DFT results

With GW (G₀W₀@PBE), we obtain for HfGeO4 [I-4m2] a theoretical band gap of 5.22 eV.
With LDA, we obtain for TiMoIrAg [Pmm2] a density of states within about 0.2 eV of the Fermi level of 0.941 states/eV per atom and a mean Fermi velocity of 2.860 10⁵ m/s.
With PBE0, we obtain for O2 Ti1 [P4$_{2}$/mnm] (constrained to the GeO$_{2}$ lattice) a theoretical band gap of 4.23 eV. In experiments on unstrained O2 Ti1 (rutile, P42/mnm), the band gap is 3.0 eV (direct).
With TPSS, we obtain for rock-salt VN [Fm$\bar{3}$m] a volume of 8.7 Å³/atom. Experiment gives it a volume of 8.77 Å³/atom (diffraction).
Calculations on Cd1 Te2 Zn1 [P$\bar{4}$m2] (under uniaxial strain of +0.8% in the [001] direction) with GGA-PBE (remark: without LO-TO splitting) yield a highest zone-center phonon frequency of 161 cm-1.
With SevenNet-l3i5 (machine-learned potential), we obtain for Br6 Cs2 Pb1 Sn1 [P4/m] (pressure: 4 GPa) a volume of 35.2 Å³/atom.
Calculations on L12-ordered Fe$_{3}$Pt with GGA-PBEsol yield a volume of 12.5 Å³/atom. As measured, it has a volume of 12.97 Å³/atom (diffraction).
Calculations on cubic BaTiO3 [Pm-3m] (-1% biaxial strain in the (111) plane) with rigid-ion Morse (force field) yield an energy relative to the unstrained cell of 3.115 meV/atom and a mean in-plane stress, positive in tension of -3.963 GPa.
Calculations on hcp Co [P6$_{3}$/mmc] with GGA-PBEsol (remark: doubtful) yield a mean Fermi velocity of 3.473 10⁵ m/s.
With r²SCAN, we obtain for C3 Hf1 N3 Ti5 [Cm] (+3.6% biaxial strain parallel to (100)) a longest distance from N to its first shell of neighbours of 2.279 Å and a strain normal to the (100) plane of -1.638 %.
Calculations on Ge1 Si1 [P6$_{3}$/mmc] with PW91 yield a bulk modulus of 71 GPa.
With GGA-PBEsol, we obtain for Nb1 O4 Ti1 [I$\bar{4}$m2] a net magnetic moment of 0.11 μB/atom.
Calculations on wurtzite CdSe [P6$_{3}$mc] with LDA yield a lattice constant a of 4.241 Å, a lattice constant c of 6.932 Å, a density of 5.888 g/cm³, a mean distance to the nearest neighbour of 2.597 Å, a shortest distance from Cd to its first shell of neighbours of 2.597 Å and a longest distance from Cd to its first shell of neighbours of 2.601 Å. Experimentally, it has a = 4.298, c = 7.016 Å (wurtzite) and a density of 5.68 g/cm³ (hexagonal, single crystal, 293 K).
With MACE-MPA-0 (machine-learned potential), we obtain for InAlSb2 [R-3m] a formation energy of 0.01 eV/atom.
Calculations on HfVN2 [P-3m1] with GGA-PBE yield a formation energy of -1.03 eV/atom.
Calculations on a 2D slab of Al1 In1 Se1 Te2 with HSE06 yield a theoretical band gap of 0.00 eV.
With TPSS, we obtain for Ga1 Ni2 Sb1 [Pmn2$_{1}$] a density of states within about 0.2 eV of the Fermi level of 0.310 states/eV per atom.
With RPBE, we obtain for In2Ga4ScAlSe12 [P1] a mean electron effective mass of 0.18 m_e.
With PW91, we obtain for As1 Cl2 Cs1 Sr2 [P$\bar{6}$m2] a mean electron effective mass of 0.28 m_e.
Calculations on Bi1 Ga1 O3 [R3c] with GGA-PBEsol yield a formation energy of -1.61 eV/atom.
Calculations on Bi1 Ge2 Sb3 Te8 [R3m] ((0001) biaxial strain, ε$_{∥}$ = +1.5%, ε$_{⊥}$ = 0) with optB88-vdW yield an energy relative to the unstrained cell of 4.108 meV/atom and a mean in-plane stress, positive in tension of 1.276 GPa.
With GGA-PBEsol, we obtain for Eu2 Hg1 In1 [Fm$\bar{3}$m] a mean Fermi velocity of 2.600 10⁵ m/s and a largest spin moment on one atom of 6.755 μB.
With PET-MAD-S 1.6 (machine-learned potential), we obtain for In1 Mg1 Ru1 Zr1 [P4mm] (under uniaxial strain of +3% in the [110] direction) a volume of 19.3 Å³/atom.
Calculations on Al4 As1 Sb3 [R3m] (+3% biaxial strain parallel to (0001)) with GGA-PBEsol (remark: doubtful: the gap is so narrow that the bands may be inverted) yield a hole mass (harmonic mean over directions) of 0.275 m_e.
With GGA-PBE, we obtain for Nb3 P4 Ta1 [Cmmm] a density of 7.444 g/cm³, a mean distance to the nearest neighbour of 2.530 Å, a lattice constant a of 7.150 Å, a lattice constant b of 10.14 Å, a lattice constant c of 3.591 Å and a mean distance from the P site to its 6 nearest neighbours of 2.534 Å.
Calculations on rock-salt YAs [Fm$\bar{3}$m] with GGA-PBEsol yield a density of states within about 0.2 eV of the Fermi level of 0.116 states/eV per atom.
With LDA, we obtain for Cd1 N2 Si1 [P$\bar{6}$m2] a volume of 13.5 Å³/atom.
With rSCAN, we obtain for VSi [Cmmm] (remark: doubtful: it includes the strain energy of another functional's geometry) a formation energy of -0.31 eV/atom.
With GGA-PBEsol, we obtain for Cd1 Mg2 Te4 Zn1 [P$\bar{4}$2m] (under uniaxial strain of +1% in the [100] direction) a volume of 32.2 Å³/atom.
Calculations on H4 K2 Na2 S3 Se1 [Cm] with r²SCAN yield a theoretical smallest direct gap of 3.485 eV.
With SevenNet-0 (machine-learned potential), we obtain for Nb1 O8 Ta1 Y2 [P2] (under uniaxial strain of -3% in the [010] direction) an energy relative to the unstrained cell of 4.509 meV/atom and a uniaxial stress, positive in tension of -4.016 GPa.
Calculations on In1 N2 Y1 [P4/mmm] with r²SCAN yield a density of states within about 0.2 eV of the Fermi level of 0.041 states/eV per atom.